Computed values

Task: estimate the mBJ result for MnSO4 (Cmcm).
Answer: theoretical band gap 4.0 eV

Task: estimate the HSE06 hybrid DFT result for Co6HfTaTiSi6 (Fmm2) (at 10 GPa).
Answer: theoretical band gap 0.0 eV

In experiments on unstrained BaNb2O6 (C2221), the band gap is 3.84 eV (powder, diffuse reflectance).
Q: What does DFT-LDA give for orthorhombic barium metaniobate (BaNb₂O₆) (Pmma) (biaxially strained by +2.4% in the (001) plane, cell otherwise fixed)?
A: The theoretical band gap is 1.7 eV.

Task: estimate the r²SCAN+SOC result for trigonal VHf₂SSe₅ (P3m1).
Answer: theoretical band gap 0.0 eV

Q: What does PBEsol+DMFT give for FeCoNi6 (Cmcm) (+1% biaxial strain in the (010) plane, other dimensions held)?
A: The theoretical band gap is 0.0 eV.

Q: What does HSE12s give for orthorhombic CoPtFeMn (Imm2) (uniaxial strain ε = -1.2% along [100]) (remark: doubtful: it relaxed to a cell whose proportions differ from the given one's by over 8%)?
A: The theoretical band gap is 0.0 eV.

Q: What does r2SCAN meta-GGA give for Li3Cu7 (C2/m) (on the lattice of Au3Cu7)?
A: The theoretical band gap is 0.0 eV.

Q: What does HSE06 hybrid DFT give for tetragonal MnMo₂ (I4/mmm) (keeping the Nb₂Mn lattice)?
A: The theoretical band gap is 0.0 eV.